Calculated properties

DFT-HSE06 predicts that Cs2SrSnGeSe4 (#8) has a computed band gap of 1.38 eV. v2-sregTM predicts that a (100) film of La2Pd2Sn (about 12 Å thick (on the ordered crystal's own axes), with Lu for the outermost La) has a computed band gap of 0.00 eV. DFT-HSE06 predicts that the (100) surface of NaH3ZnO3 (#106) (10.7 Å thick layer) has a computed band gap of 4.37 eV. DFT-r2SCAN predicts that Sr5Sn2 (#15) has a computed band gap of 0.00 eV. DFT-PBEsol predicts that the (11-20) surface of MgYCuP2 (#156) (16.0 Å thick layer) has a computed band gap of 0.44 eV. DFT-HSE06 predicts that the (110) surface of ordered SrMg0.5Zn0.5 (#225) (8.4 Å thick layer) has a computed band gap of 0.00 eV. DFT (LDA) predicts that Ni6InPdSn3Sb (#25) has a computed band gap of 0.00 eV. PBEsol0 predicts that Li3AgLu4Te8 (#164) has a computed band gap of 2.16 eV. HSE12s gives K2Ag2GeS4 (Fddd) a computed band gap of 2.93 eV. DFT-r2SCAN predicts that the (001) surface of Ru5Rh (#12) (8.5 Å thick layer) has a computed band gap of 0.00 eV. DFT-HSE06 predicts that LaNi2Ga (#194) has a computed band gap of 0.00 eV. HISS gives ordered Cd0.25Zn0.75Te (#160) a computed band gap of 2.14 eV. DFT-PBEsol predicts that ordered Mo0.5W1.5OsTe4 (#1) has a computed band gap of 0.20 eV. HSEsol predicts that ordered Hf1.5Zr0.5Ni2GaBi (#5) has a computed band gap of 0.48 eV. AM05 predicts that Ba3In2Bi2Sb2 (#8) has a computed band gap of 0.00 eV. DFT-HSE06 predicts that a (001)-oriented slab of NiBiSe (thickness ≈ 9 Å, Sb substituted for the outermost Bi) has a computed band gap of 0.00 eV. HSE12s predicts that the (100) surface of Cs2OsCl5Br (#107) (14.6 Å thick layer) has a computed band gap of 1.63 eV. DFT-r2SCAN predicts that the (010) surface of TiWO5 (#8) (7.6 Å thick layer) has a computed band gap of 2.64 eV. DFT-PBEsol predicts that the (100) surface of ordered CdS0.2Te0.8 (#119) (9.0 Å thick layer) has a computed band gap of 1.25 eV. DFT-HSE06 predicts that Mg3InO (#221) has a computed band gap of 0.00 eV. DFT-r2SCAN gives the (110) surface of L21 TiFe2Si (8.0 Å thick layer) a computed band gap of 0.00 eV. In the lab, TiFe2Si (full Heusler L2_1, Fm-3m) shows a band gap of 0.4 eV (film, 300 K, optical absorption). DFT-HSE06 gives cobalt sulfarsenide (#31) a computed band gap of 0.82 eV. Measurements on CoAsS (cobaltite, Pca21) find a band gap of 0.6 eV (298 K). r2SCAN+SOC gives the (100) surface of Pd5Au7 (C2/m) (6.4 Å film) a computed band gap of 0.00 eV. HSEsol gives the (001) surface of ordered Ga0.4Al0.6N (#12) (9.2 Å thick layer) a computed band gap of 2.88 eV. In experiments on Ga0.4Al0.6N (alloy, P63mc), the band gap is 5.0 eV (film, 10 K, band-edge photoluminescence peak). DFT-HSE06 predicts that the (100) surface of CoNi2Au3Sn6 (#12) (19.0 Å thick layer) has a computed band gap of 0.00 eV. DFT-HSE06 predicts that the (110) surface of L10 PtHg (8.4 Å thick layer) has a computed band gap of 0.00 eV. HSEsol gives stannite-type CZTS a computed band gap of 1.29 eV. DFT-HSE06 predicts that ordered BeSn0.5Si0.5Sb0.5As1.5 (#1) has a computed band gap of 0.92 eV. mBJ predicts that Cd5ZnS4Te2 (Pmm2) has a computed band gap of 1.69 eV. DFT-HSE06 predicts that the (11-20) surface of TlCrOsO6 (#149) (5.1 Å thick layer) has a computed band gap of 3.02 eV. DFT-HSE06 predicts that the (110) surface of SrScAgSeTe2 (#63) (8.1 Å thick layer) has a computed band gap of 2.05 eV. HSE12s predicts that the (110) surface of Rb2Co2NiS4 (#69) (9.8 Å thick layer) has a computed band gap of 1.60 eV.